Calculated properties

We ran r²SCAN on rhombohedral WPd3Se5 (space group R3, no. 146) and found that its volume per atom is 19.2 A^3/atom.

When monoclinic C3H9ISn (space group P2_1/m, no. 11) (pressurized to 3 GPa) is calculated with DFT-LDA, the volume per atom is 9.9 A^3/atom.

We ran r2SCAN+D4 on hexagonal BeRbSb (space group P6_3/mmc, no. 194) and found that its volume per atom is 29.7 A^3/atom.

When YHfIr2 (space group P4/mmm) is calculated with MACE-MPA-0 (machine-learned potential), the volume per atom is 19.0 A^3/atom.

When In4NP2As (space group P3m1) is calculated with optPBE-vdW, the volume per atom is 24.8 A^3/atom.

In experiments on C7H10O5 (P21), the volume is 8.64 Å³/atom (293 K, diffraction). When monoclinic C7H10O5 (space group P2_1, no. 4) is calculated with r2SCAN+D3(BJ), the volume per atom is 8.7 A^3/atom.

We ran GGA-PBEsol on orthorhombic ordered PbHgS1.5Te0.5 (space group Pmmm, no. 47) and found that its volume per atom is 24.8 A^3/atom.

Experiment gives CoLaO3 (Pm-3m) a volume of 11.15 Å³/atom (diffraction). When rhombohedral CoLaO3 (space group R-3c, no. 167) is calculated with GGA-PBEsol, the volume per atom is 10.8 A^3/atom.